First-principles data

r2SCAN+U run on cesium chromium fluoride (CsCrF3) [P3_121] finished: CBM spin splitting = 1.65 eV
DFT-r2SCAN run on beta-LiSn [I41/amd] finished: atomic volume = 21.2 A^3/atom [measured: LiSn (P2/m): volume 20.53 Å³/atom (diffraction)]
DFT-HSE06 run on indium hafnium oxide (In4Hf3O12) [P-1] finished: calculated smallest direct band-gap energy Eg,dir = 4.28 eV
DFT-r2SCAN run on ordered LiI0.5Cl0.5 [P3m1] finished: formation enthalpy = -1.69 eV atom⁻¹
DFT-r2SCAN run on barium bismuth scandium oxide (Ba2BiScO6) [Fm-3m] finished: magnetization M = 0.00 μ_B/atom
r2SCANh run on PbMnO3 [P4mm] finished: calculated E_gap = 0.14 eV
DFT-r2SCAN run on lithium niobium vanadium oxide (Li2NbVO4) [P6_3/mmc] finished: calculated E_gap = 0.27 eV
r2SCAN+rVV10 run on K2AuPSe4 [P2_1/m] finished: formation enthalpy = -0.73 eV atom⁻¹
DFT-PBE run on trirutile-type lithium hexafluorotitanate finished: bulk modulus K = 47 GPa
DFT-r2SCAN run on rubidium silver arsenide (Rb3Ag3As2) [R-3m] finished: calculated E_gap = 1.63 eV
DFT-r2SCAN run on Zr2Mo3Fe intermetallic [P6_3/mmc] finished: max. atomic moment = 2.74 Bohr magnetons, magnetization = 0.00 T, magnitude of the spin polarization at the Fermi level = 0.0 %, FM stabilisation energy against the most favourable competing order = -93 meV per magnetic atom
DFT-r2SCAN run on potassium nonachloroditungstate(III) (K3W2Cl9) [R3m] finished: atomic volume = 26.1 A^3/atom [measured: K3W2Cl9 (P63/m): volume 25.86 Å³/atom (diffraction)]